We ran GW (G0W0@PBE) on ordered GeS0.5Se0.5 (P21/m) ([100] axis strained uniaxially by -2.4%) and found that its calculated Eg^dir is 1.331 eV. In the lab, unstrained GeS0.5Se0.5 (alloy, Pnma) shows a smallest direct gap of 1.38 eV (polarised absorption and photoreflectance). When CdCl2 (R-3m) (+2% biaxial strain in the (0001) plane, other dimensions held) is calculated with LDA, the calculated Eg^dir is 3.122 eV. In the lab, unstrained CdCl2 (R-3m) shows a band gap of 6.4 eV (single crystal, near-normal-incidence reflectance).